hexagonal Mn₁₂La₂P₇ [#174] was studied in r2SCAN, where its ΔE_f equals -0.72 eV per atom.
Ca8CuSn2 [C2/m] was studied in r2SCAN, where its ΔE_f equals -0.38 eV per atom.
Within r2SCAN, YTaO4 [P21/c] is found to have a ΔE_f of -3.48 eV per atom. As measured, YTaO4 (M' monoclinic, P2/c) has a formation enthalpy of -3.571 eV/atom (powder, 298 K, oxide melt solution calorimetry with literature oxide enthalpies).
Within r2SCAN, tetragonal ZnAg₂Ca₃ [#123] is found to have a ΔE_f of -0.26 eV per atom.
Within r2SCAN, tetragonal Ga₄V₂Ca [#139] is found to have a ΔE_f of -0.44 eV per atom.
Within r²SCAN+rVV10, orthorhombic Hg₃Nb₂SO₄F₁₀ [#43] is found to have a ΔE_f of -2.41 eV per atom.
orthorhombic Pt₆Ca₂GeAs [#59] was studied in r2SCAN, where its ΔE_f equals -0.77 eV per atom.
rhombohedral MnCaSe₂ [#166] was studied in r2SCAN, where its ΔE_f equals -1.57 eV per atom.